[MS-PBEl] hexagonal FeO (iron(II) oxide) (P63/mmc, hexagonal), ↑↑↓ spin order (remark: doubtful: the cells may be in different spin or electronic states, so their differences needn't come from the stated change): density of states within about 0.4 eV of the Fermi level = 0.461 states/eV per atom, spin polarisation near the Fermi level = -39.60 %, energy relative to the parallel start = 3.623 meV per Fe atom
[r2SCAN] tetragonal YCu2O4 (I41/a, tetragonal), +3% equibiaxial strain in (001): density of states within about 0.4 eV of the Fermi level = 0.229 states/eV per atom, spin polarisation near the Fermi level = 86.61 %, largest spin moment on one atom = 0.329 μB, energy relative to the unstrained cell = 15.88 meV/atom, mean in-plane stress, positive in tension = 7.775 GPa
[HSE06] orthorhombic TiCu3Al8 (C222, orthorhombic), under 6 GPa pressure: density of states within about 0.4 eV of the Fermi level = 0.274 states/eV per atom
[vdW-DF-cx] monoclinic C2H3HgClN (P21/m, monoclinic): density of states within about 0.4 eV of the Fermi level = 0.085 states/eV per atom
[r2SCAN] orthorhombic MgFeIr (Imma, orthorhombic), ↑↓↑↓ spin order: density of states within about 0.4 eV of the Fermi level = 0.767 states/eV per atom, largest spin moment on one atom = 2.921 μB
[PBEsol] CGe13Si2 (P3m1): density of states within about 0.4 eV of the Fermi level = 0.089 states/eV per atom
[PBEsol] tetragonal ZnV2O4: density of states within about 0.4 eV of the Fermi level = 0.620 states/eV per atom, largest spin moment on one atom = 1.536 μB [expt.: ordered moment 0.65 μB (for V, 1.8 K, neutron powder diffraction)]
[BLYP] ZrTeSe (P1), P1 order with 67% unlike pairs: density of states within about 0.4 eV of the Fermi level = 0.325 states/eV per atom